Computed values

Ba3Ga3Si2VO14 [P321] was studied in SevenNet-0 (machine-learned potential), where its incompressibility equals 93 GPa.

Within PBEsol, TaAs [Fm-3m] is found to have an incompressibility of 170 GPa.

Within Stillinger-Weber (force field), CdHgZnSe3 [C2221] is found to have an incompressibility of 57 GPa.

Within LDA, Pb3Si [R3m] is found to have an incompressibility of 42 GPa.

Mg6S5Te [P3m1] was studied in PET-OMat-S (machine-learned potential), where its incompressibility equals 50 GPa.

Within PET-OMAD-S (machine-learned potential), TiW6 [Fmmm] is found to have an incompressibility of 257 GPa.

Within PBE+D3(BJ), Al4TeSe2S [P3m1] is found to have an incompressibility of 30 GPa.

Within r2SCAN, ScAlN2 [P4/mmm] is found to have an incompressibility of 232 GPa.

α-Sn was studied in PBE, where its incompressibility equals 36 GPa. In the lab, Sn (Fd-3m) shows a bulk modulus of 43 GPa (diamond cubic (alpha)).

Cs2AgYI6 [Fm-3m] was studied in PBEsol, where its incompressibility equals 22 GPa.

Within PBE+D3(BJ), SiSSe [P3m1] is found to have an incompressibility of 45 GPa.

ordered AlSb0.5As0.5 [P-4m2] was studied in PBE, where its incompressibility equals 57 GPa.

Within PBE, YScInN3 [I4mm] is found to have an incompressibility of 162 GPa.

Within GFN1-xTB (tight binding), Ga7AlP3As5 [Cm] is found to have an incompressibility of 61 GPa.

Hf4S7Se [R3m] was studied in PET-OMAD-S (machine-learned potential), where its incompressibility equals 45 GPa.

Within SevenNet-l3i5 (machine-learned potential), Pd3NiSi8 [Cmmm] is found to have an incompressibility of 126 GPa.